Calculated properties

Cs2NaSbCl6 double perovskite (Fm-3m) was studied in PBEsol (remark: without LO-TO splitting), where its ω_max(Γ) equals 275 cm-1.

K2S (Fm-3m) (at 6 GPa) was studied in PBEsol (remark: without LO-TO splitting), where its ω_max(Γ) equals 238 cm-1.

Within EAM (force field), β′-MgAg (+1.5% equibiaxial strain in (001)) (remark: without LO-TO splitting) is found to have an ω_max(Γ) of 240 cm-1.

Zr2TiN (P63/mmc) was studied in PBEsol (remark: without LO-TO splitting), where its ω_max(Γ) equals 500 cm-1.

trigonal tantalum molybdenum carbide (Ta₃MoC₂) (P3m1) was studied in PET-MAD-S 1.6 (machine-learned potential) (remark: without LO-TO splitting), where its ω_max(Γ) equals 630 cm-1.

Within PET-OMAD-S (machine-learned potential), ZrRuNiSi2 (I-4m2) (remark: without LO-TO splitting) is found to have an ω_max(Γ) of 508 cm-1.

Within PET-OMAD-S (machine-learned potential), CsCl-type PdCa (remark: without LO-TO splitting) is found to have an ω_max(Γ) of 163 cm-1.

Within PBEsol, hexagonal strontium copper phosphide (SrCuP) (P6₃/mmc) (remark: without LO-TO splitting) is found to have an ω_max(Γ) of 274 cm-1.

trigonal indium aluminum arsenide (In₂AlAs₃) (P3m1) was studied in PET-OMAD-S (machine-learned potential) (remark: without LO-TO splitting), where its ω_max(Γ) equals 344 cm-1.

Ti3Ta3Al2 (R32) was studied in r2SCAN (remark: without LO-TO splitting), where its ω_max(Γ) equals 308 cm-1.

tetragonal TaSiC₂ (P4̄m2) was studied in PET-OMAD-S (machine-learned potential) (remark: without LO-TO splitting), where its ω_max(Γ) equals 750 cm-1.

Heusler YCu₂In was studied in LDA (remark: without LO-TO splitting), where its ω_max(Γ) equals 199 cm-1.

Within PBEsol, tetragonal Ga₂BAs₃ (I4̄m2) (remark: without LO-TO splitting) is found to have an ω_max(Γ) of 582 cm-1.

cubic intermetallic ScPd₃ (Pm3̄m) (with the lattice vectors of TiPd₃) was studied in LDA (remark: without LO-TO splitting), where its ω_max(Γ) equals 256 cm-1.

antifluorite magnesium stannide (+2% biaxial strain parallel to (001), zero out-of-plane strain) was studied in PBEsol (remark: without LO-TO splitting), where its ω_max(Γ) equals 212 cm-1. Experiment gives unstrained Mg2Sn (antifluorite, Fm-3m) a highest zone-centre phonon of 221 cm⁻¹ (ceramic, 300 K, Raman spectroscopy).

Within PET-OMat-S (machine-learned potential), purple plague (AuAl₂) (Fm3̄m) (remark: without LO-TO splitting) is found to have an ω_max(Γ) of 231 cm-1.

Within revPBE, α-diplatinum silicide (-1.5% equibiaxial strain in (001)) (remark: without LO-TO splitting) is found to have an ω_max(Γ) of 328 cm-1.

trigonal aluminum indium nitride (Al₂InN₃) (P3̄m1) was studied in PBEsol (remark: without LO-TO splitting), where its ω_max(Γ) equals 701 cm-1.

Within PBEsol, Al2PSb (P3m1) (remark: without LO-TO splitting) is found to have an ω_max(Γ) of 411 cm-1.

alpha-AlF3 (R-3c) (at 5 GPa) was studied in PET-MAD-S 1.6+D3(BJ) (machine-learned potential) (remark: without LO-TO splitting), where its ω_max(Γ) equals 698 cm-1.

D022 vanadium trialuminide (I4/mmm) was studied in PET-OMAD-S (machine-learned potential) (remark: without LO-TO splitting), where its ω_max(Γ) equals 380 cm-1.

zinc-blende ZnTe was studied in PBEsol (remark: without LO-TO splitting), where its ω_max(Γ) equals 182 cm-1. In experiments on it, the highest zone-centre phonon is 177 cm⁻¹ (zinc blende, single crystal, 300 K, off-resonance Raman).

Within PBEsol, calcite-type magnesium carbonate (-1% equibiaxial strain in (0001)) (remark: without LO-TO splitting) is found to have an ω_max(Γ) of 1457 cm-1. When unstrained MgCO3 (R-3c) is measured, the highest zone-centre phonon is 1446 cm⁻¹ (single crystal, Raman).

calcite lutetium borate (R3̄c) was studied in PBEsol (remark: without LO-TO splitting), where its ω_max(Γ) equals 1230 cm-1.